GeSn2N4 (space group P21/m), +1% uniaxial strain along [001]
functional: DFT (PBEsol)
cell volume per atom: 15.2 A^3/atom

hexagonal ZrSi (zirconium monosilicide) (space group P6₃/mmc), -0.8% biaxial strain in the (0001) plane
functional: DFT (PBEsol)
cell volume per atom: 19.9 A^3/atom
observed: unstrained ZrSi (Cmcm): volume = 17.49 Å³/atom (diffraction)

hexagonal NbMoN₂ (space group P6̄m2)
functional: DFT (PBE)
E_f: -0.72 eV per atom

orthorhombic HfTa₃O₈ (space group Pmmm)
functional: DFT (PBEsol)
E_f: -2.82 eV per atom

trigonal Cu₂InScO₄ (space group P3̄m1)
functional: r2SCAN meta-GGA
cell volume per atom: 13.2 A^3/atom

cubic Ti₃CoSi₈ (space group Pm3̄m)
functional: SevenNet-l3i5 (machine-learned potential)
frequency of the lowest Γ-point optical mode (negative values denote imaginary frequencies): -139.6 1/cm

Sc₄SeS₅, 2D sheet
functional: rev-vdW-DF2
remark: doubtful: it includes the strain energy of another functional's geometry
E_f: -1.81 eV per atom

trigonal Ti₃Se₄Te₂ (space group P3̄m1)
functional: rev-vdW-DF2
density: 5.630 g/cm3
average distance from each atom to its closest neighbor: 2.600 Å
a-axis length: 3.581 Å
length of lattice vector c: 18.98 Å
average distance from the Ti site to its 6 nearest neighbors: 2.628 Å

orthorhombic Mn₂Co₂PdNi₃ (space group Pmm2)
functional: PET-OMat-S (machine-learned potential)
incompressibility: 159 GPa

rhombohedral AlBiFe₂O₆ (space group R3)
functional: DFT (PBEsol)
effective mass of electrons: 1.64 mₑ

trigonal Ti₂WMoS₈ (space group P3m1), +2.4% shear strain between [1-100] and [11-20]
functional: GFN1-xTB (tight binding)
computed bandgap energy: 0.00 eV

rhombohedral GeTiN₂ (space group R3̄m)
functional: DFT (PBE)
remark: doubtful
N(E) within ~0.2 eV of E_F: 0.137 states/eV per atom

cubic K₂TaNbO₆ (space group Fm3̄m)
functional: DFT-LDA
effective mass of electrons: 0.38 mₑ

trigonal MgAl₂ (space group P3̄m1), on the lattice of CdAl2
functional: DFT (PBE)
remark: doubtful
N(E) within ~0.2 eV of E_F: 0.358 states/eV per atom

tetragonal La₂AgZnSb₄ (space group P4̄m2), -3% biaxial strain in the (001) plane
functional: r2SCAN meta-GGA
N(E) within ~0.2 eV of E_F: 0.206 states/eV per atom
strain energy E_s: 17.85 meV atom⁻¹
average in-plane stress (tensile positive): -3.703 GPa

orthorhombic Sr₂SnS₄ (space group Ama2)
functional: PET-OMAD-S (machine-learned potential)
cell volume per atom: 26.2 A^3/atom
observed: volume = 26.61 Å³/atom (diffraction)